First-principles data

Sr2SeI2 in P-3m1, in the Sr2TeI2 lattice; DFT-LDA; lowest ω_opt(Γ) (< 0 if imaginary): 43.43 cm^-1
monoclinic WZnO4; PET-OMAD-S (machine-learned potential) (remark: without LO-TO splitting); highest phonon wavenumber at q = 0 (without LO–TO splitting): 875 cm^-1 [measured: highest zone-centre phonon 906 cm⁻¹ (Raman spectroscopy)]
TiGa2In2N5 in R3m; DFT (PBEsol); V/N: 13.1 Å³/atom
HfLi2Br6 in R-3; r2SCAN meta-GGA; V/N: 28.0 Å³/atom
CsRbLi2S2 in P4mm; SevenNet-l3i5 (machine-learned potential); V/N: 25.7 Å³/atom
ZrHfBa2N4 in I-4; OFR2 (remark: doubtful); electron effective mass: 0.39 m_0
GaIn4P4As in I-4m2, 1 GPa; mTASK; calculated minimum direct band gap: 1.710 eV
Ga2SbN2As in P3m1; DFT (PBEsol); ΔEf: 0.20 eV per atom
ScSnSbTe4 in R3m; rev-vdW-DF2; V/N: 31.4 Å³/atom
PtSnGe in F-43m, in the SnCoGe lattice; MS0; calculated bandgap: 0.00 eV
Y2In3Ga3N8 in P3m1, on the lattice of Sc2In3Ga3N8; TASK; calculated minimum direct band gap: 1.686 eV
CuAuF6 in R-3, +3% shear deformation between [0001] and [11-20]; HSE06 hybrid DFT (remark: doubtful); calculated minimum direct band gap: 0.757 eV
Mg2BaSb2 in P-3m1; HSE06 hybrid DFT (remark: doubtful: it includes the strain energy of another functional's geometry); total energy with respect to the I4/mmm structure: -38.61 meV/atom
Co2Pt2CuAl in P4mm; DFT-LDA; net magnetization: 0.52 μB per atom
Nb2ScB4 in Immm; DFT (PBEsol) (remark: without LO-TO splitting); highest phonon wavenumber at q = 0 (without LO–TO splitting): 742 cm^-1
LaBa in P-3m1; DFT (PBEsol); ΔEf: 0.12 eV per atom
Zr2Si in I4/mcm; mBEEF; V/N: 19.2 Å³/atom [measured: volume 19.39 Å³/atom (diffraction)]
Mo6Ta in R-3m, +2% biaxial (0001) strain at constant perpendicular cell length; HSE06 hybrid DFT; density of electronic states g(E) within roughly 0.2 eV on either side of the Fermi level: 0.348 states/eV per atom; elastic strain energy: 23.80 meV/atom; half-trace of the in-plane stress tensor (compression negative): 11.57 GPa
Bi2RbNaTe4 in C2; r2SCAN meta-GGA; crystallographic density Dx: 5.391 g cm⁻³; mean nearest-neighbor separation: 3.043 Å; a-axis length: 9.397 Å; unit-cell parameter b: 10.08 Å; cell length c: 7.974 Å; conventional unit-cell parameter β: 122.2 deg
ZnPt4 in I4/m; HSE06 hybrid DFT (remark: without LO-TO splitting); highest phonon wavenumber at q = 0 (without LO–TO splitting): 178 cm^-1
Pb2SnSTeSe in Imm2; MACE-MPA-0 (machine-learned potential); lowest ω_opt(Γ) (< 0 if imaginary): -59.62 cm^-1
ordered Hf0.2Zr0.8 in Immm, (010) plane strained biaxially by -2%; DFT (PBEsol); lowest ω_opt(Γ) (< 0 if imaginary): 69.48 cm^-1
ordered Mg0.75Zn0.25O in Cmmm, (001) plane strained biaxially by +3.6%; r2SCAN meta-GGA; a-axis length: 6.173 Å; unit-cell parameter b: 8.734 Å; cell length c: 2.936 Å; crystallographic density Dx: 4.244 g cm⁻³; mean nearest-neighbor separation: 2.125 Å; minimum first-shell distance around Mg: 2.110 Å
TiVCo2Bi2 in P-4m2; DFT (PBEsol) (remark: without LO-TO splitting); highest phonon wavenumber at q = 0 (without LO–TO splitting): 252 cm^-1
BeTe in F-43m, +2.25% shear strain between [110] and [001]; DFT (PBEsol) (remark: without LO-TO splitting); highest phonon wavenumber at q = 0 (without LO–TO splitting): 476 cm^-1 [measured: BeTe (F-43m): highest zone-centre phonon 461 cm⁻¹ (film, Raman scattering)]
YHBrI in P63mc, uniaxial strain ∥ [0001]: -1%; r2SCAN+D3(BJ); V/N: 24.2 Å³/atom
Pd3Se2 in R32, at 7.5 GPa; DFT (PBEsol); lowest ω_opt(Γ) (< 0 if imaginary): 131.0 cm^-1
ZnPdPtTi in I-4m2, in the ScPtPdZn lattice; optB88-vdW; density of electronic states g(E) within roughly 0.2 eV on either side of the Fermi level: 0.678 states/eV per atom; avg. Fermi velocity vF: 2.170 10⁵ m/s
MoCs2OF5 in I4mm; DFT-LDA; net magnetization: 0.11 μB per atom
TiGeO4 in Cmmm, +0.75% uniaxial strain along [001]; rMS-RPBEl; V/N: 10.2 Å³/atom
Ga4P3As in P3m1; SevenNet-l3i5+D3(BJ) (machine-learned potential) (remark: without LO-TO splitting); highest phonon wavenumber at q = 0 (without LO–TO splitting): 343 cm^-1
Ga5In3Se5S3 in P3m1, (0001) plane strained biaxially by +1.5%; HSE06+D3(BJ); calculated minimum direct band gap: 1.301 eV; elastic strain energy: 3.881 meV/atom; half-trace of the in-plane stress tensor (compression negative): 1.675 GPa